{"compound": "Al6PAs4Sb", "space_group": "Pmm2", "method": "DFT-r2SCAN", "atomic volume [A^3/atom]": 23.5}
{"compound": "NbTi2C2", "space_group": "R-3m", "method": "SG4", "atomic volume [A^3/atom]": 12.1}
{"compound": "Ga3In2As4Sb", "space_group": "Cm", "method": "SevenNet-0 (machine-learned potential)", "atomic volume [A^3/atom]": 27.2}
{"compound": "platinum digermanide", "space_group": "Pnnm", "system": "+1% biaxial strain in the (001) plane", "lab value": "unstrained PtGe2 (Pnnm): volume = 17.39 Å³/atom (diffraction)", "method": "DFT-HSE06", "atomic volume [A^3/atom]": 17.7}
{"compound": "NaLiMgCl4", "space_group": "P2/m", "method": "r²SCAN+D3(BJ)", "atomic volume [A^3/atom]": 21.0}
{"compound": "W2Nb2CN", "space_group": "P3m1", "method": "BEEF-vdW", "atomic volume [A^3/atom]": 13.3}
{"compound": "CuHf2Sb3", "space_group": "P-4m2", "lab value": "volume = 22.03 Å³/atom (diffraction)", "method": "vdW-DF-cx", "atomic volume [A^3/atom]": 21.6}
{"compound": "ZrSnO4", "space_group": "I-4m2", "method": "rigid-ion Morse (force field)", "atomic volume [A^3/atom]": 13.8}
{"compound": "CaGaAlSe2S2", "space_group": "P21", "method": "DFT-HSE06", "atomic volume [A^3/atom]": 24.6}
{"compound": "CsYIn2Br5Cl", "space_group": "P1", "method": "HISS", "atomic volume [A^3/atom]": 41.1}
{"compound": "In3BP2Sb2", "space_group": "Cm", "method": "DFT-PBEsol", "atomic volume [A^3/atom]": 25.2}
{"compound": "NaAlGeO4", "space_group": "I-4", "method": "DFT-PBEsol", "atomic volume [A^3/atom]": 14.1}